* monoclinic Ca2Sn3O8 (C2/m), -2% uniaxial strain along [010]: r2SCAN unit cell dimension a 11.39 Å, b lattice parameter 6.222 Å, cell parameter along the c axis 5.376 Å, theoretical density 5.244 g cm⁻³, average nearest-neighbour interatomic distance 2.096 Å, shortest Sn–X distance (X in the first shell) 2.030 Å
* cubic ordered Ta0.5Nb0.5V2 (F-43m), on the lattice of ZrNbV4: PBEsol wavenumber of the lowest-lying optical phonon at the Brillouin zone centre (negative if imaginary) 150.4 cm⁻¹
* trigonal In6P4AsSb (P3m1): LAK (remark: doubtful: the gap is so narrow that the bands may be crossed or inverted) calculated minimum direct band gap 0.025 eV
* orthorhombic TiCu (Pmma): HSE06 (remark: doubtful; without LO-TO splitting) highest phonon wavenumber at q = 0 (without LO–TO splitting) 238 cm⁻¹
* triclinic SeS3 (P1): rVV10 maximum zone-centre phonon frequency ω_max of the modelled cell 514.7 cm⁻¹, mixing energy relative to S and Se in the C2221 structure 15.00 meV atom⁻¹
* rhombohedral Ca2MgAl3 (R-3m): r2SCAN formation enthalpy -0.28 eV/atom
* tetragonal Ba2ZnTe2F2 (P-4m2), +3.38% shear strain between [001] and [100]: AK13 one-third of the trace of the high-frequency dielectric tensor 4.789, directionally averaged long-wavelength refractive index 2.188
* orthorhombic Ca2PF (Pmmn), +1% biaxial strain in the (001) plane: PBEsol+D3 V/N 20.6 Å³ per atom
* rhombohedral ordered Sn0.25Ge0.75 (R3m), -0.5% biaxial strain in the (0001) plane: r2SCAN unit cell dimension a 4.160 Å, cell parameter along the c axis 20.55 Å, theoretical density 5.446 g cm⁻³, average nearest-neighbour interatomic distance 2.505 Å, shortest Ge–X distance (X in the first shell) 2.454 Å, longest center-to-vertex distance in the Ge coordination polyhedron 2.653 Å
* rhombohedral TlHF2 (R-3m): HISS calculated band gap E_g 5.14 eV
* rhombohedral Ta5Nb2 (R-3m): r2SCAN electrical resistivity at 300 K 19.8 μΩ·cm
* cubic NiIn2 (Fm-3m), +2% biaxial strain in the (001) plane, other dimensions held: WC wavenumber of the lowest-lying optical phonon at the Brillouin zone centre (negative if imaginary) 126.0 cm⁻¹
* orthorhombic CoPt2Cu3 (Cmcm): LDA average DOS within approximately ±0.4 eV of the Fermi level 0.921 states/eV per atom, near-E_F spin polarization -40.01 %, largest single-site spin moment (m_max) 1.157 Bohr magnetons
* cubic LiZrPdGa (F-43m), on the lattice of LiZrPdAl: HSE06 calculated minimum direct band gap 1.594 eV
* cubic LiRhPdZn (F-43m): PBEsol (remark: without LO-TO splitting) highest phonon wavenumber at q = 0 (without LO–TO splitting) 422 cm⁻¹
* tetragonal CuAgCoBr4 (I-4), +1.5% uniaxial strain along [110]: HSE06 V/N 29.6 Å³ per atom
* tetragonal Sr2LaNi (P4mm): PBEsol direction-averaged ρλ 20.24 10⁻¹⁶ Ω m², ρλ perpendicular to the c-axis 18.82 10⁻¹⁶ Ω m², ρ × λ parallel to the c axis 23.82 10⁻¹⁶ Ω m², ν_H 0.321, isotropic aggregate V_P 2.908 km/s, polycrystalline transverse sound velocity 1.492 km/s
* trigonal Y3GeTe2 (P-3m1): PET-OMAD-S (machine-learned potential) wavenumber of the lowest-lying optical phonon at the Brillouin zone centre (negative if imaginary) 80.32 cm⁻¹
* face-centered tetragonal In, -2% uniaxial strain along [001]: BLYP V/N 31.7 Å³ per atom [experiment: unstrained In (I4/mmm): volume = 26.02 Å³/atom (diffraction)]
* rhombohedral ZnCrF6 (R-3), +1.2% uniaxial strain along [0001]: PBEsol net magnetization 0.25 μ_B/atom
* TaMoN (P4/nmm): PBEsol formation enthalpy -0.89 eV/atom
* AlB2-type ZrB2 (P6/mmm), +1.5% shear strain between [0001] and [1-100]: HISS calculated band gap E_g 0.00 eV
* tetragonal ordered Sn0.5Si0.5Se2 (I-4): PBEsol wavenumber of the lowest-lying optical phonon at the Brillouin zone centre (negative if imaginary) 50.08 cm⁻¹, one-third of the trace of the high-frequency dielectric tensor 7.653, Tr(κ_L)/3 at 300 K 1.636 W/(m K), phonon thermal conductivity κ_ph in the plane normal to c at 300 K 1.389 W/(m K), Tr(κ_L)/3 at 300 K with zero isotopic mass variance 1.661 W/(m K), directionally averaged long-wavelength refractive index 2.766
* rhombohedral Sn2HfSiO6 (R3): sX-LDA V/N 14.6 Å³ per atom
* Co2B (I4/mcm): PBEsol calculated band gap E_g 0.00 eV [experiment: band gap = 0 eV (a metal, no gap)]
* tetragonal Y3LuCo4C4 (I-42m): r2SCAN theoretical density 6.726 g cm⁻³, average nearest-neighbour interatomic distance 2.034 Å, unit cell dimension a 5.118 Å, cell parameter along the c axis 13.67 Å, average distance from Y to its 4 nearest neighbors 2.502 Å, average distance from Lu to its 4 nearest neighbors 2.452 Å
* monoclinic MgCd2ZnS2O2 (Pm): TPSS (remark: doubtful: it includes the strain energy of another functional's geometry) energy relative to the composition-weighted average of MgCd2ZnO4 and MgCd2ZnS4 in their Pm forms -2.386 meV atom⁻¹
* tetragonal Tl3BiTe4 (I4/mmm): r2SCAN+SOC formation enthalpy -0.21 eV/atom
* trigonal Ge3S4Te2 (P3m1): r2SCAN+rVV10 V/N 22.3 Å³ per atom
* cubic Pt4AlGa3Ge4 (P-43m), -1% uniaxial strain along [001]: r2SCAN V/N 17.6 Å³ per atom
* rhombohedral B2PSb (R3m), +2% uniaxial strain along [11-20]: M06-SX calculated band gap E_g 0.68 eV
* rhombohedral HgMg5S4Te2 (R3): PBEsol V/N 26.1 Å³ per atom